DFT results

formula & symmetry & case & method & remark & result & measured \\
\hline
monoclinic ordered TiSi$_{0.5}$Ge$_{0.5}$ & C2/m & - & PET-OMat-S (machine-learned potential) & - & softest optical mode frequency at q = 0 (negative if unstable) 97.40 cm-1 & - \\
trigonal MnV$_2$S$_4$Se$_2$ & P3m1 & - & rev-vdW-DF2 & - & net magnetic moment μ 0.25 μB per atom & - \\
In2AlTeSe2 & Cm & -2% biaxial strain in the (001) plane & rev-vdW-DF2 & - & computed electronic band gap 0.89 eV & - \\
monoclinic strontium orthovanadate (Sr$_3$V$_2$O$_8$) & C2 & - & SOGGA11 & doubtful & reciprocal of the direction-averaged inverse hole effective mass 2.971 m_0 & - \\
rhombohedral Al$_3$Ni$_2$CoRu$_2$ & R3m & uniaxial [1$\bar{1}$00] strain of +2% & DFT-r2SCAN & - & volume 12.5 Å3/atom & - \\
cubic AlPd$_3$ & Pm$\bar{3}$m & - & WC & - & bulk modulus B$_0$ 191 GPa & - \\
monoclinic aluminium sulphide (Al$_2$S$_3$) & Cm & - & MN12-L & doubtful & reciprocal of the direction-averaged inverse hole effective mass 1.227 m_0 & - \\
trigonal ordered Cd$_{0.5}$Zn$_{0.5}$Se & P3m1 & - & DFT-HSE06 & - & computed E$_g$^dir 1.479 eV & Cd0.5Zn0.5Se (alloy, F-43m): band gap 2.1 eV (experimental value quoted from Adachi's 2009 compilation) \\
monoclinic Ni$_3$Pt$_5$Fe$_2$ & C2/m & - & BEEF-vdW & - & D(E) averaged from about 0.2 eV below to about 0.2 eV above E$_F$ 0.942 states/eV per atom; near-E$_F$ spin polarization -45.99 %; maximum spin magnetic moment on a single atom 2.962 μB & - \\
cubic IrRuTaMg & F$\bar{4}$3m & - & DFT-HSE06 & - & E$_{form}$ -0.78 eV/atom & - \\
cubic SnAlNb$_6$ & Pm$\bar{3}$ & - & DFT-PBEsol & - & volume 17.5 Å3/atom & - \\
PuB12 & Fm-3m & +3% uniaxial strain along [001] & DFT-r2SCAN & - & D(E) averaged from about 0.4 eV below to about 0.4 eV above E$_F$ 0.162 states/eV per atom; near-E$_F$ spin polarization 23.02 %; maximum spin magnetic moment on a single atom 4.546 μB; energy relative to the unstrained structure 9.074 meV atom⁻¹; axial stress under uniaxial loading (tensile positive) 12.23 GPa & - \\
spinel nickel germanate & - & under an applied pressure of 7.5 GPa & DD-r2SCANH & - & maximum spin magnetic moment on a single atom 1.710 μB; median of the optical transition energies 10.62 eV & Ni2GeO4 (cubic, Fd-3m) at ambient pressure: ordered moment 2.2 μB (for Ni, 4.2 K) \\
orthorhombic AuNi$_2$ZrHf & Cmmm & +2% (001) biaxial strain & DFT-r2SCAN & - & volume 16.3 Å3/atom & - \\
rhombohedral Al$_4$PtCoRh$_2$ & R$\bar{3}$m & - & DFT-PBEsol & - & volume 13.0 Å3/atom & - \\
TiVO4 & P212121 & - & DFT-HSE06 & - & maximum spin magnetic moment on a single atom 0.818 μB & - \\
tetragonal SnAlFe & I4mm & - & SCAN & - & D(E) averaged from about 0.2 eV below to about 0.2 eV above E$_F$ 0.173 states/eV per atom; mean Fermi speed 6.406 10⁵ m/s; near-E$_F$ spin polarization 96.92 %; maximum spin magnetic moment on a single atom 1.312 μB & - \\
AuCuGaAl & F-43m & on the lattice of NiCuGaAl & SCAN & - & D(E) averaged from about 0.2 eV below to about 0.2 eV above E$_F$ 0.238 states/eV per atom; mean Fermi speed 8.203 10⁵ m/s & - \\
orthorhombic Zn$_3$STe$_2$ & C222 & (001)-plane biaxial strain: -2.25%, cell clamped out of plane & DFT-r2SCAN & - & energy relative to the unstrained structure 11.40 meV atom⁻¹; average in-plane stress (σ$_{xx}$ + σ$_{yy}$)/2 (tensile > 0) -3.550 GPa & - \\
MnCoZn2 & P4/mmm & - & DFT-r2SCAN & - & computed electronic band gap 0.00 eV & - \\
BaAuSn3 & I4mm & -3% biaxial strain in the (001) plane, other dimensions held & DFT-r2SCAN & - & mean distance to the closest neighbouring atom 2.901 Å; shortest Ba–neighbor distance in the first coordination shell 3.646 Å; maximum distance from Ba to its first-shell neighbors 4.466 Å & - \\
orthorhombic CuNiLa$_2$ & Amm2 & - & DFT-HSE06 & doubtful: it includes the strain energy of another functional's geometry & E − E(P21/m) 8.58 meV atom⁻¹ & - \\
monoclinic C$_5$H$_8$N$_4$O$_4$ & Cc & under an applied pressure of 4 GPa & r2SCAN+D4 & - & reciprocal of the direction-averaged inverse hole effective mass 2.536 m_0 & - \\
tetragonal Al$_2$Ru & I4/mmm & (100)-plane biaxial strain: +1.5%, cell clamped out of plane & DFT-HSE06 & - & energy relative to the unstrained structure 7.684 meV atom⁻¹; average in-plane stress (σ$_{xx}$ + σ$_{yy}$)/2 (tensile > 0) 6.126 GPa & - \\